Computed values

[optB88-vdW] B2 RuSi: V/N = 13 Å³ per atom
[DFT (PBEsol)] antiperovskite Ni3CdN, biaxial ε∥ = +2%, (001) plane: bulk resistivity × MFP, c direction = 12.31 10⁻¹⁶ Ω m², E_strain = 9.150 meV atom⁻¹, average in-plane stress (tensile positive) = 6.344 GPa
[GFN1-xTB (tight binding)] CaF2-type CoSi2, at a pressure of 20 GPa: V/N = 13 Å³ per atom; vs experiment: CoSi2 (Fm-3m) at ambient pressure: volume = 12.87 Å³/atom (diffraction)
[DFT (PBEsol)] wurtzite BP, at a pressure of 4 GPa: volumetric change = -2.229 %
[PET-OMat-S (machine-learned potential)] tetragonal LaIrSi3 (I4mm), biaxial ε∥ = -2%, (001) plane: V/N = 18 Å³ per atom; vs experiment: unstrained LaIrSi3 (I4mm): volume = 18.04 Å³/atom (diffraction)
[r2SCAN meta-GGA] rhombohedral NaNbN2 (R-3m): average electron effective mass = 0.63 m0
[r2SCAN meta-GGA] tetragonal ZrS (P4/nmm): density of electronic states g(E) within roughly 0.2 eV on either side of the Fermi level = 0.632 states/eV per atom, Fermi velocity averaged over the Fermi surface = 5.006 10⁵ m/s
[DFT (PBEsol)] defect chalcopyrite CdGa2S4 (I-4), at 6 GPa: volumetric change = -10.67 %
[AM05] fcc Ir (Fm-3m): C44 = 292.3 GPa, polarization-averaged intraband plasma energy = 10.83 eV, direction-averaged ρλ = 3.641 10⁻¹⁶ Ω m², Poisson's ratio νH in the Hill approximation = 0.237, vL (polycrystal) = 5.632 km s⁻¹, polycrystalline transverse sound velocity = 3.308 km s⁻¹; vs experiment: C44 = 263 GPa (fcc), Poisson's ratio = 0.26 (fcc, 298 K, annealed), longitudinal speed of sound = 5380 m/s, or 5.38 km/s (fcc, 293 K), transverse speed of sound = 3.145 km/s (298 K, quasi-isotropic); Ir (Fm-3m): product of resistivity and mean free path = 3.8 10⁻¹⁶ Ω m² (film, 295 K, by Fuchs' model, Fuchs-Sondheimer fit of resistivity against thickness)
[DFT (PBEsol)] tetragonal HfSiC2 (P-4m2), biaxial ε∥ = -2%, (001) plane: average in-plane stress (tensile positive) = -5.834 GPa
[DFT-LDA] rhombohedral YScIn2N4 (R-3m): average electron effective mass = 0.59 m0
[rSCAN] cubic Li3P (Fm-3m): harmonic average of the effective mass of holes over crystal directions = 0.427 m0